Computed values

Q: What does LDA give for ordered CdSi0.5Ge0.5N2 in I-4?
A: The E_f is -0.75 eV atom⁻¹.

Q: What does PBEsol give for C2 V2 Zr1 in R-3m?
A: The E_f is -0.57 eV atom⁻¹.

Task: estimate the SCAN result for Hf5 Ni3 in P4/mmm (remark: doubtful: it includes the strain energy of another functional's geometry).
Answer: E_f -0.35 eV atom⁻¹

Task: estimate the OFR2 result for La2 Pd1 Rh1 in Amm2 (remark: doubtful: it includes the strain energy of another functional's geometry).
Answer: E_f -0.78 eV atom⁻¹

Q: What does PET-OMAD-S (machine-learned potential) give for ordered In0.75Al0.25P0.5Sb0.5 in Cm?
A: The E_f is -0.14 eV atom⁻¹.

Task: estimate the LDA result for Hg4SnSe5 in I4/mmm.
Answer: E_f -0.20 eV atom⁻¹

Q: What does HSE06 give for ordered Sn0.5Ge0.5S2 in Cmmm?
A: The E_f is -0.10 eV atom⁻¹.

Task: estimate the TPSS result for ordered Cd0.25Mg0.75O in P-4m2 (remark: doubtful: it includes the strain energy of another functional's geometry).
Answer: E_f -2.24 eV atom⁻¹

Q: What does PET-OMat-S (machine-learned potential) give for Al1 Sc1 Si1 in I4/mmm?
A: The E_f is -0.56 eV atom⁻¹.

Task: estimate the r2SCAN result for ordered Cd0.2Mg0.8S0.8Se0.2 in R3m.
Answer: E_f -1.46 eV atom⁻¹

Q: What does HSE06 give for ordered Nb3Mo1.5W0.5 in Amm2?
A: The E_f is -0.10 eV atom⁻¹.

Q: What does r²SCAN+D3(BJ)-ATM give for As1 Cd1 P1 Sn1 in R3m?
A: The E_f is -0.13 eV atom⁻¹.

Q: What does r²SCAN+D3(BJ) give for ordered Rb0.5Li0.5Cl in Cmcm?
A: The E_f is -2.22 eV atom⁻¹.

Q: What does HSE06 give for Ir1 Y1 in P63/mmc (remark: doubtful: it relaxed to a cell whose proportions differ from the given one's by over 8%)?
A: The E_f is -0.80 eV atom⁻¹.
In the lab, Ir1 Y1 (Pm-3m) shows a formation enthalpy of -132 kJ/mol, or -0.683 eV/atom (powder, direct synthesis calorimetry at 1473 K).

Q: What does PET-MAD-S 1.6 (machine-learned potential) give for ordered Ba1.5Sr0.5PtI in Pm?
A: The E_f is -1.38 eV atom⁻¹.

Task: estimate the PBEsol result for IrSb in P63/mmc.
Answer: E_f -0.19 eV atom⁻¹

Task: estimate the MACE-MPA-0 (machine-learned potential) result for Ir1 V4 in C2/m.
Answer: E_f -0.31 eV atom⁻¹

Task: estimate the WC result for ordered CdSn0.5Ge0.5As2 in I-42m (remark: doubtful: it includes the strain energy of another functional's geometry).
Answer: E_f -0.03 eV atom⁻¹

Task: estimate the r2SCAN result for Heusler TiRu2Al.
Answer: E_f -0.84 eV atom⁻¹

Q: What does PBEsol give for Ge1 La2 O9 Ti2 in C2/m?
A: The E_f is -3.05 eV atom⁻¹.

Task: estimate the WC result for HgZn5Te6 in P3m1.
Answer: E_f -0.35 eV atom⁻¹

Q: What does r²SCAN+SOC give for N1 Sc1 Zr2 in Cmmm?
A: The E_f is -1.01 eV atom⁻¹.

Q: What does SevenNet-0 (machine-learned potential) give for ordered Y3Zn2Al0.5Ga0.5 in C2/m?
A: The E_f is -0.44 eV atom⁻¹.

Task: estimate the PBEsol result for Al1 As1 Bi1 P1 in P-4m2.
Answer: E_f 0.02 eV atom⁻¹

Task: estimate the WC result for Bi1 Ti2 in I4/mmm (remark: doubtful: it includes the strain energy of another functional's geometry).
Answer: E_f -0.20 eV atom⁻¹

Q: What does r²SCAN+SOC give for ordered Ta0.5Nb0.5VN2 in Pmm2?
A: The E_f is -1.31 eV atom⁻¹.

Task: estimate the PBEsol result for Lu2SSeH2 in P-3m1.
Answer: E_f -1.46 eV atom⁻¹

Task: estimate the BLYP result for C1 Hf3 Mg1 in Pm-3m (remark: doubtful: it includes the strain energy of another functional's geometry).
Answer: E_f -0.37 eV atom⁻¹

Task: estimate the r2SCAN result for Al1 Bi2 O6 Sc1 in R3.
Answer: E_f -2.44 eV atom⁻¹

Q: What does r²SCAN+rVV10 give for RePd2PtO6 in Cmmm (remark: doubtful: it includes the strain energy of another functional's geometry)?
A: The E_f is -0.72 eV atom⁻¹.

Q: What does r2SCAN give for Cs2 Hg1 I6 Sn1 in R-3?
A: The E_f is -1.13 eV atom⁻¹.

Task: estimate the WC result for F5 Rb4 Tl1 in I4.
Answer: E_f -2.44 eV atom⁻¹